First-principles data

[DFT-HSE06] Pb₄SnSe₄Te [Cm]: calculated direct gap E_g,dir = 0.640 eV [experiment: Pb4SnSe4Te (alloy, Fm-3m): band gap 0.14 eV (300 K, handbook value)]
[DFT-HSE06] Ta₄AlC₃ MAX phase, oxygen atom occupying a carbon lattice site (OC) (site 2 of 2), O doping level: 16.7% (remark: doubtful: the cells may differ in a second way, such as a distortion that only some of them made, so their differences needn't come from the stated change): N(E) within ~0.4 eV of E_F = 0.294 states/eV per atom
[DFT-PBEsol] Fe-Co-Al compound Fe₂Co₇Al₃ [Immm]: spin polarization near the Fermi level = -32.67 %, polycrystalline shear modulus in the Voigt-Reuss-Hill approximation = 102.4 GPa, isotropic Young's modulus in the Voigt–Reuss–Hill (VRH) scheme = 263.5 GPa, highest Γ-point phonon frequency of the simulation cell = 374.7 cm⁻¹, maximum site-projected spin moment = 2.702 μB, formation energy referenced to the Fm3̄m phases of Fe₃Al and Co₃Al = -94.22 meV atom⁻¹
[DFT (LDA)] Al₇P₂AsSb₄ [R3m], gallium atom occupying an aluminum lattice site (GaAl) (site 3 of 7), substituted fraction x = 1/28: calculated largest gap near E_F = 0.305 eV, calculated energy gap between occupied and unoccupied states = 0.305 eV
[DFT-r2SCAN] Sr₃Al₂Hf₃O₁₂ (strontium aluminum hafnium oxide) [R3]: calculated largest gap near E_F = 4.775 eV, calculated energy gap between occupied and unoccupied states = 4.775 eV
[rev-vdW-DF2] Pt5S2Se6Te2 [P1]: N(E) within ~0.4 eV of E_F = 0.263 states/eV per atom
[DFT-r2SCAN] TlHSnF6 [P1], Nb substituting for Sn, 1 in 4 (remark: doubtful: it includes the strain energy of another functional's geometry): energy of substitution = -2.79 eV
[HSE12] EuRhSi₃ (europium rhodium silicide) [I4mm], neutral silicon-site vacancy (VSi) (5-fold site), 25 atoms per supercell: N(E) within ~0.4 eV of E_F = 0.332 states/eV per atom, spin polarization near the Fermi level = 7.16 %, net spin magnetisation per cell = 34.7 μB, maximum site-projected spin moment = 6.895 μB